Computed values

Zn2Al2Se5 (P-3m1, #164); HSE12s; theoretical electronic band gap 1.33 eV
ScAlRh2 (Fm-3m, #225), on the lattice of ScZrRh2; rev-vdW-DF2; theoretical electronic band gap 0.00 eV
WRu4Al3 (I4/mmm, #139); MACE-MPA-0 (machine-learned potential); VRH shear modulus G 135.8 GPa; Young's modulus (Voigt–Reuss–Hill average) 348.2 GPa; elastic constant C11 467.9 GPa; elastic constant C12 179.3 GPa; elastic constant C13 166.9 GPa; elastic constant C33 435.6 GPa
Pt2In2Sn (P-3m1, #164); DFT (r2SCAN); D(E) averaged from about 0.2 eV below to about 0.2 eV above E_F 0.304 states/eV per atom; Drude plasma energy ħω_p averaged over directions 5.003 eV; basal-plane Drude plasma energy ħω_p 5.685 eV; bare c-axis plasma frequency ω_p,c 3.232 eV; orientationally averaged ρλ figure of merit 17.21 10⁻¹⁶ Ω m²; basal-plane resistivity scaling figure of merit (ρ_0λ) 14.25 10⁻¹⁶ Ω m²
Zn2GeO4 (I-42m, #121); DFT (r2SCAN); V/N 13.2 Å^3/atom [experiment: Zn2GeO4 (R-3): volume = 13.41 Å³/atom (diffraction)]
SrMoF6 (I4/m), +1% uniaxial strain along [110]; vdW-DF-C09; D(E) averaged from about 0.2 eV below to about 0.2 eV above E_F 0.974 states/eV per atom; spin polarization near E_F 100 %; maximum local spin moment 1.616 Bohr magnetons
Ba2TiSnSe6 (Fm-3m, #225); DFT (r2SCAN); crystallographic density D_x 5.439 g cm⁻³; average distance from each atom to its closest neighbor 2.773 Å; a-axis length 10.38 Å; mean Se-site bond distance (CN = 2) 2.594 Å
Ag2NbAsO6 (P-1, #2); DFT (r2SCAN); V/N 14.4 Å^3/atom